Calculated properties

With Meep, on r²SCAN, we obtain for Sc6TeSe5 (C2/m, #12) a wire grid polarizer contrast ratio at 365 nm of 9.1 dB and an optical transmission through the wire-grid polarizer (WGP) at 365 nm of 77 %.
With HSE06 hybrid DFT, we obtain for InGa2Sb3 (Cc, #9) a calculated band gap Eg of 0.7 eV.
With r2SCAN meta-GGA, we obtain for Zr3N (R-3c, #167) a D_calc of 6.55 g/cm³, a ΔE vs. competing phases of 13 meV atom⁻¹, an energy of cohesion of 6.49 eV/atom and a DOS(EF) of 0.78 per eV per atom.
Calculations on Mg2CdO3 (P-3m1) with r²SCAN+rVV10 yield a D_calc of 5.53 g/cm³, a ΔE vs. competing phases of 53 meV atom⁻¹ and an energy of cohesion of 4.65 eV/atom.
With Boltzmann equation in PBEsol, we obtain for BaSnS3 (Pnma, #62) (temperature: 300) an average lattice thermal conductivity at 300 K from the Boltzmann transport equation (PBEsol) of 2.43 W m⁻¹ K⁻¹, a lowest directional κL at 300 K from the PBEsol phonon Boltzmann transport equation of 1.86 W m⁻¹ K⁻¹, a PBEsol-BTE phonon thermal conductivity anisotropy factor (maximum/minimum) at T = 300 K of 1.87, a mean relative phonon linewidth at 300 K (BTE, PBEsol) of 2.30 % and a relative contribution of phonon coherences to the lattice thermal conductivity at 300 K (BTE, PBEsol) of 7.00 %.
With r2SCAN meta-GGA, we obtain for RuO3 (P6322) an atomic volume of 10 Å3/atom.
With r²SCAN, of the electrons alone, at long wavelengths, we obtain for CsI2F (P4/mmm, #123) a birefringence of 0.795 and a refraction index of 1.941.
With r²SCAN+U, we obtain for CuTaO3F (P-1) a total magnetic moment per atom of 0.0 μB per atom.
Calculations on HfSnO4 (P2/c, #13) with HSE06 hybrid DFT yield a calculated band gap Eg of 5.3 eV.
Calculations on Cu16Zn6Si7 (Fm-3m, #225) with r2SCAN meta-GGA yield a D_calc of 7.17 g/cm³, a ΔE vs. competing phases of 83 meV atom⁻¹, an energy of cohesion of 3.58 eV/atom and a DOS(EF) of 0.16 per eV per atom.
Calculations on Nb3B4 (Immm, #71) with isotropic Eliashberg theory in r²SCAN yield an isotropic Eliashberg Tc (r2SCAN, SOC-corrected where applicable) of 0.2 K.
Calculations on ZrTaN (P4/nmm) with Ziman's formula (on r²SCAN's electron-phonon coupling, with PBEsol's spin-orbit correction) yield a temperature coefficient of the phonon-limited resistivity at 300 K (r2SCAN, with any spin-orbit correction) of 0.410 % per K.
Calculations on Sc6IrO12 (R-3) with HSE06 hybrid DFT yield a calculated band gap Eg of 2.1 eV.
With r2SCAN meta-GGA, we obtain for Zr2FeNi6 (C2/m, #12) a formation energy per atom of -0.4 eV/atom.
With r2SCAN meta-GGA, we obtain for K2BeO2 (P21/c) a formation energy per atom of -2.0 eV/atom.
With anisotropic Eliashberg theory in r²SCAN, we obtain for Ta13W3 (Amm2, #38) an anisotropic Eliashberg Tc (r2SCAN) of 5.0 K.
Calculations on Mn3Fe (Pmmm, #47) with r²SCAN+rVV10 yield a formation energy per atom of 0.0 eV/atom.
Calculations on Sc2OSe2 (Pnma) with HSE06 hybrid DFT yield a formation energy per atom of -2.5 eV/atom.
Calculations on wurtzite-derived zinc silicon nitride with HSE06 hybrid DFT yield a lattice contribution to the thermal conductivity at 300 K, maximum over all directions (Boltzmann transport, HSE06) of 60.38 W m⁻¹ K⁻¹.
Calculations on HfTiNi6 (P63/mmc) with r2SCAN meta-GGA yield a D_calc of 10.01 g/cm³, a ΔE vs. competing phases of 21 meV atom⁻¹, an energy of cohesion of 5.33 eV/atom and a DOS(EF) of 0.18 per eV per atom.
Calculations on lanthanum ferroborate (LaFe3(BO3)4) (R32, #155) with r²SCAN+U yield a modulus of elasticity in shear of 54 GPa and an elastic modulus of 147 GPa.
Calculations on the (010) La2Rh2Sn surface (C2/c, #15) with r2SCAN meta-GGA yield a vacuum work function of 3.3 eV.
Calculations on monoclinic LiYO2 with r2SCAN meta-GGA yield an atomic volume of 13 Å3/atom. Measurements on LiYO2 (P21/c) find a volume of 12.87 Å³/atom (diffraction).
With r²SCAN+rVV10, we obtain for Ca2Ga2SiO6(OH)2 (I-42m, #121) a B0 of 99 GPa.
Calculations on powellite (calcium molybdenum oxide) with Boltzmann equation in r²SCAN yield a fractional contribution of intermode tunnelling to κph at T = 300 K from the phonon Boltzmann equation in r2SCAN of 10.90 %, a max-to-min anisotropy ratio of the phonon thermal conductivity at 300 K from r²SCAN BTE calculations of 1.09, a minimum over directions of the r2SCAN lattice thermal conductivity (LTC) at 300 K of 3.29 W m⁻¹ K⁻¹, a r2SCAN BTE mode-averaged phonon linewidth normalized by frequency at 300 K of 2.43 % and an isotropic average of the lattice thermal conductivity tensor at 300 K (Boltzmann transport, r2SCAN meta-GGA) of 3.49 W m⁻¹ K⁻¹. In the lab, CaMoO4 (I41/a) shows a thermal conductivity of 0.04 W/(cm K) (scheelite, single crystal).
With r2SCAN meta-GGA, we obtain for NiIrO4 (Cmmm, #65) a D_calc of 8.59 g/cm³, a ΔE vs. competing phases of 3 meV atom⁻¹, an energy of cohesion of 4.82 eV/atom and a DOS(EF) of 0.26 per eV per atom.
Calculations on tetradymite (Bi2Te2S) (R-3m, #166) with r²SCAN+rVV10 yield an a-axis lattice thermal conductivity at 300 K (r2SCAN, phonon BTE) of 2.73 W m⁻¹ K⁻¹, a κL along b at 300 K (r2SCAN, phonon BTE) of 2.73 W m⁻¹ K⁻¹, a κL along c at 300 K (r2SCAN-BTE) of 0.78 W m⁻¹ K⁻¹, a phonon mean free path at 50% cumulative lattice thermal conductivity at 300 K (BTE, r2SCAN) of 33.1 nm, a r2SCAN-BTE orientationally averaged lattice thermal conductivity at 300 K in the isotopically pure limit of 2.09 W m⁻¹ K⁻¹ and a τ_4ph⁻¹/τ_tot⁻¹ for heat-carrying modes (r2SCAN-BTE, T = 300 K) of 10.5 %.
With r²SCANh, we obtain for SrZn2O3 (Cmc21) an atomic volume of 14 Å3/atom.
With r²SCAN with independent particles and r²SCANh's gap, we obtain for SrTa6O16 (Cm, #8) (gap: own, wavelength: 589, thickness: 500) a polarization anisotropy of the absorption onset of 0.13 eV, an α at λ = 589 nm of 0.00 per μm, a maximum theoretical power conversion efficiency (PCE) of a solar absorber layer 500 nm thick of 0.0 %, an independent-particle electronic dielectric constant of 4.57 and a reciprocal dispersive power of 25.4.
With r2SCAN meta-GGA, we obtain for Ca4RuO6 (R-3c, #167) a total magnetic moment per atom of 0.0 μB per atom.
With Ziman's formula (on r²SCAN's electron-phonon coupling, with PBEsol's spin-orbit correction), we obtain for Y3GePo2 (P-3m1, #164) a temperature coefficient of the phonon-limited resistivity at 300 K (r2SCAN, with any spin-orbit correction) of 0.346 % per K.
Calculations on ordered CdTe0.5Se0.5 (P-4m2, #115) with HSE06, on the structure from r²SCAN+rVV10, of the electrons alone, at long wavelengths yield a Δn (HSE06) of 0.003 and a HSE06 refractive index of 2.575.